Simulation summary

RbF2 (I4/mmm) was studied in PET-MAD-S 1.6 (machine-learned potential), where its volume equals 19 Å^3/atom.
Within PET-OMat-S (machine-learned potential), ThTlAuSe3 (Cmcm) is found to have a volume of 29 Å^3/atom.
Within DFT-HSE06, the strontium tin sulfide SrSnS2 (Cm) is found to have a volume of 27 Å^3/atom.
Within DFT-PBEsol, intermetallic TaW5Au2 (P-4m2) is found to have a volume of 16 Å^3/atom.
Within DFT-PBEsol, the barium lutetium oxide Ba2Lu2O5 (C2/m) is found to have a volume of 17 Å^3/atom.
In6AlGa3P4As6 (Pm) was studied in DFT-r2SCAN, where its volume equals 25 Å^3/atom.
Within SevenNet-0 (machine-learned potential), B1 InN is found to have a volume of 13 Å^3/atom. When InN (P63mc) is measured, the volume is 15.39 Å³/atom (diffraction).
Within PET-OMat-S (machine-learned potential), intermetallic PtNi6 (R-3m) is found to have a volume of 12 Å^3/atom.
LaIr2GeP (P4/nmm) was studied in DFT-PBEsol, where its volume equals 17 Å^3/atom.
Tb2O2Te (I4/mmm) was studied in DFT-r2SCAN, where its volume equals 19 Å^3/atom. In experiments on Tb2O2Te (I4/mmm), the volume is 19.32 Å³/atom (diffraction).
intermetallic MoCo2Al (P4/mmm) was studied in PET-OMat-S (machine-learned potential), where its volume equals 12 Å^3/atom.
the hafnium tantalum nickel silicide HfTaNiSi2 (C2/m) was studied in DFT-PBEsol, where its volume equals 15 Å^3/atom.